HfZrS₄ (No. 12) | DFT (LDA) | volume 20.8 Å^3/atom
fcc gold | MACE-MPA-0 (machine-learned potential) | volume 18.1 Å^3/atom; vs measured: volume = 16.88 Å³/atom (293 K, diffraction)
Be₄SeS₃ (No. 215) | DFT-PBE | volume 15.2 Å^3/atom
RhAuPb₄ (No. 97) | PET-OMAD-S (machine-learned potential) | enthalpy of formation -0.05 eV per atom
Bi₃SbTe₆ (No. 8), free-standing 2D crystal, 1 monolayer | DFT (LDA) | CBM depth below vacuum 4.58 eV
InAlP₂ (No. 156) | HSE06@PBE | calculated bandgap 2.31 eV; vs measured: Al0.5In0.5P (alloy, F-43m): smallest direct gap = 2.61 eV (film, 6e+17 carriers per cm³, p-type cladding layer in laser structure, photoreflectance)
magnesium silicon nitride (112̄0) surface (No. 166), slab thickness = 7.1 Å | DFT (LDA) | CBM depth below vacuum 3.05 eV
CsScBr2Cl (Cmmm), neutral Sc vacancy, under +2.25% of biaxial strain in the (110) plane, 30-atom cell | DFT-PBEsol | mean density of states in a window of roughly ±0.4 eV centred on EF 0.401 states/eV per atom
WMoS₄ (No. 59) | r²SCAN+D3(BJ) | a-axis length 3.169 Å | unit cell dimension b 12.36 Å | lattice parameter c 5.491 Å | calculated density 6.301 g/cc | avg. NN distance rNN 2.400 Å | mean interlayer distance 6.178 Å
AlPb₂NbO₆ (No. 25), N atom occupying an O lattice site (N_O) (site 4 of 5), 8.33% N doping | rSCAN | total magnetic moment per cell 1 Bohr magnetons | maximum local spin moment 0.517 Bohr magnetons
YScO3 (P21/m), (010) surface, 7.5 Å film | WC (remark: doubtful: it includes the strain energy of another functional's geometry) | specific surface energy 1.19 J m⁻²
ZrSnS2Se2 (Pm), I substituting for Se (next to 2 Sn and 1 Zr), 1 in 8 | PBE+D3(BJ) | calculated E_gap (HOMO-LUMO) 0.000 eV
Sn₂CGe (No. 160) | DFT (LDA) | single-crystal elastic constant C33 180.0 GPa | single-crystal elastic constant C44 41.41 GPa | polycrystalline Poisson's ratio ν (Hill average) 0.271 | empirically estimated Vickers hardness 6.374 GPa
Fe6Sn3Si2Ge (P-6m2) | DFT-PBE | magnetization M 0.65 μB/atom
lautite (CuAsS), neutral As self-interstitial (Asᵢ), 24-atom cell, chemical potentials of the pure elements | DFT (LDA) | E_f 2.33 eV
InZrCN, (110) film, about 9 Å thick (on the ordered crystal's own axes), with Al for the outermost In | DFT-PBE | mean density of states in a window of roughly ±0.2 eV centred on EF 0.229 states/eV per atom